- In3GaSb4 (I-42m, No. 121), -1% strain applied along the [110] axis: DFT (r2SCAN) lattice constant a 6.423 Å, lattice constant c 25.89 Å, density 5.605 g/cm³, mean distance to the nearest neighbour 2.732 Å, shortest distance from Sb to its first shell of neighbours 2.672 Å, longest distance from Sb to its first shell of neighbours 2.840 Å
- USn3 (P4/mmm, No. 123), biaxial ε∥ = +1.5%, (110) plane: DFT (PBEsol) lattice constant a 4.574 Å, lattice constant c 4.610 Å, density 10.23 g/cm³, mean distance to the nearest neighbour 3.196 Å, shortest distance from Sn to its first shell of neighbours 3.196 Å, longest distance from Sn to its first shell of neighbours 3.272 Å [experiment: unstrained USn3 (Pm-3m): density 10 g/cm³ (X-ray diffraction)]
- NbCo4Al3 (I4/mmm, No. 139): DFT (PBEsol) density 7.056 g/cm³, mean distance to the nearest neighbour 2.483 Å, lattice constant a 4.085 Å, lattice constant c 11.55 Å, mean distance from the Nb site to its 8 nearest neighbours 2.516 Å
- TlVN2 (Fd-3m, No. 227): B3LYP volume 17.7 Å³/atom
- C6H2Br2N2O (P212121, No. 19), 4 GPa: rev-vdW-DF2 (remark: doubtful) hole mass (harmonic mean over directions) 5.292 m_e
- NpPd5Al2 (I4/mmm, No. 139): hybrid DFT (HSE06) (remark: not the ground state) calculated band gap 0.00 eV [experiment: band gap 0 eV (a metal, no gap)]
- Zr4Pt7Ge6 (Im-3m, No. 229), 2.5 GPa: optB88-vdW density of states within about 0.4 eV of the Fermi level 0.723 states/eV per atom
- LuAuSi (P-6m2): hybrid DFT (HSE06) density of states within about 0.2 eV of the Fermi level 0.163 states/eV per atom
- In3Al4As4Bi3 (R3m, No. 160): SevenNet-0 (machine-learned potential) shear modulus (Hill average) 13.79 GPa, Young's modulus (Hill average) 37.31 GPa, elastic constant C11 59.34 GPa, elastic constant C12 29.86 GPa, elastic constant C13 33.11 GPa, elastic constant C33 70.19 GPa
- SnGe (C2/m, No. 12): DFT (PBEsol) density of states within about 0.2 eV of the Fermi level 0.448 states/eV per atom
- HfZrNb2Ga2 (P4/mmm): PBEsol+DMFT largest lasting moment of a d shell in the paramagnet 0.133 μB, largest instantaneous moment of a d shell 1.734 μB, mass enhancement of the quasiparticles 1.056
- C4OS5 (Pc, No. 7), 2 GPa: rVV10 calculated smallest direct gap 1.483 eV
- PtNiCu2Al6 (P3m1, No. 156), biaxial ε∥ = -0.5%, (0001) plane: DFT (PBEsol) volume 14.6 Å³/atom
- Nd2NiO4 (I4/mmm, No. 139): DFT (PBEsol) formation energy -2.69 eV/atom
- Pb3SnS4 (P4/mmm), Pm-3m order: DFT (r2SCAN) (remark: doubtful: the cells may differ in a second way, such as a distortion that only some of them made, so their differences needn't come from the stated change) energy relative to the Pmn21 order 10.84 meV/atom
- V3Mo3Si2 (R32, No. 155): DFT (PBEsol) volume 13.4 Å³/atom
- Hg3Zn2CdSe3Te3 (Cm, No. 8): DFT (PBEsol) calculated band gap 0.00 eV
- ZnSiO3 (zinc metasilicate) (Ibam, No. 72), +1% strain applied along the [001] axis: DFT (PBEsol) (remark: without LO-TO splitting) highest zone-center phonon 1083 cm-1
- Ba3Zn2Pb2Ge2 (Cm, No. 8): DFT (PBEsol) elastic Debye temperature 210.0 K
- IrCo2PdGa4 (C2/m, No. 12), R-3m-ordered: DFT (PBEsol) density of states within about 0.4 eV of the Fermi level 0.518 states/eV per atom, spin polarisation near the Fermi level -5.26 %, largest spin moment on one atom 0.681 μB
- Ta2VSiC4 (P3m1, No. 156), with the lattice vectors of Ta2NbSiC4: hybrid DFT (HSE06) calculated band gap 0.00 eV
- Ir3Au (I4/mmm, No. 139): SCAN density of states within about 0.2 eV of the Fermi level 1.038 states/eV per atom, mean Fermi velocity 4.032 10⁵ m/s
- NbIrCu4 (F-43m, No. 216): hybrid DFT (HSE06) formation energy -0.12 eV/atom
- Mg2LaTaO6 (R-3), at 7.5 GPa: DD-RSH-CAM calculated band gap 7.17 eV